First-principles data

Within PBEsol, spinel CdGa2O4 (-0.5% biaxial strain in the (001) plane) is found to have a lowest optical phonon at the zone centre (negative if imaginary) of 128.8 cm⁻¹, a mean electronic relative permittivity of 4.583 and a long-wavelength refractive index (mean over directions) of 2.141. YScGaN3 [I4mm] was studied in optB86b-vdW (remark: doubtful: it includes the strain energy of another functional's geometry), where its formation energy equals -1.31 eV per atom. Within PBE, the rubidium copper manganese nitride RbCuMnN2 [P-4m2] (on the lattice of RbCuTaN2) is found to have a mean distance to the nearest neighbour of 2.261 Å and a mean distance from the Mn site to its 4 nearest neighbours of 2.034 Å. Experimentally, SiO2 (P41212) has a C44 of 67.2 GPa (single crystal, Brillouin scattering), a Poisson's ratio of -0.166 (α-cristobalite, 298 K, isotropic aggregate average from single-crystal elastic constants) and a Debye temperature of 475 K (α-cristobalite, calorimetric, low-temperature limit, approximate). Experimentally, SiO2 (amorphous) has a longitudinal speed of sound of 5.96 km/s (typical value for silica optical fibre) and a transverse speed of sound of 3.76 km/s. alpha-cristobalite SiO2 [P41212] was studied in r2SCAN, where its elastic constant C44 equals 75.28 GPa, its Poisson's ratio (Hill average) equals -0.237, its longitudinal speed of sound in a polycrystal equals 5.541 km/s, its transverse speed of sound in a polycrystal equals 4.277 km/s and its elastic Debye temperature equals 560.2 K. When SbO2 (Pna21) is measured, the volume is 12.81 Å³/atom (diffraction). SbO2 [Fm-3m] was studied in LAK, where its volume equals 12.2 Å³ per atom. Mn6Ga5Si2 [P-62m] was studied in PBE, where its lattice constant a equals 6.426 Å and its lattice constant c equals 5.546 Å. Within PBE, the copper germanide Cu3Ge [Pm-3m] is found to have a density of states within about 0.2 eV of the Fermi level of 0.326 states/eV per atom, a mean Fermi velocity of 9.668 10⁵ m/s, a shear modulus (Hill average) of 41.00 GPa, a Young's modulus (Hill average) of 110.8 GPa, an elastic constant C11 of 166.3 GPa and an elastic constant C12 of 103.4 GPa. In experiments on AlN (F-43m), a = 4.36 Å (zincblende). In experiments on AlN (phase not stated), the density is 3.26 g/cm³ (298 K, hexagonal). cubic AlN [F-43m] was studied in PBEsol, where its density equals 3.245 g/cm³, its mean distance to the nearest neighbour equals 1.896 Å, its lattice constant a equals 4.378 Å and its mean distance from the Al site to its 4 nearest neighbours equals 1.896 Å. Within WC, the Co-Pd-Pt-Cu compound Co2PdPtCu4 [P4mm] is found to have a magnetic moment of 0.48 μB per atom. Within PBEsol, a sheet of Al2SeS (+1.5% biaxial strain in its plane) is found to have a mean distance to the nearest neighbour of 2.362 Å, a height between the outermost atoms of 4.965 Å, a shortest distance from Se to its first shell of neighbours of 2.449 Å and a longest distance from Se to its first shell of neighbours of 2.459 Å. Within r2SCAN, NaSbSe2 [R-3m] is found to have a volume of 25.8 Å³ per atom. L12 Fe3Ni [Pm-3m] (+0.5% uniaxial strain along [001]) was studied in MACE-MPA-0 (machine-learned potential), where its energy relative to the unstrained cell equals 0.048 meV/atom and its uniaxial stress, positive in tension equals 0.268 GPa. A sheet of ZrSSe was studied in vdW-DF2, where its calculated band gap equals 0.75 eV. the manganese bromide MnBr2 [R-3m] was studied in LDA (remark: not the ground state), where its volume equals 24.4 Å³ per atom. Al4Te2SeS [P3m1] (-3% biaxial strain in the (0001) plane) was studied in r2SCAN+D4, where its energy relative to the unstrained cell equals 18.00 meV/atom and its mean in-plane stress, positive in tension equals -3.670 GPa. Experimentally, unstrained Ba2YNbO6 (Fm-3m) has a density of 6.11 g/cm³. cubic double perovskite Ba2YNbO6 (-0.75% biaxial strain in the (110) plane) was studied in PBE, where its density equals 6.024 g/cm³, its mean distance to the nearest neighbour equals 2.220 Å, its shortest distance from Ba to its first shell of neighbours equals 2.983 Å, its longest distance from Ba to its first shell of neighbours equals 3.026 Å and its strain normal to the (110) plane equals 0.559 %.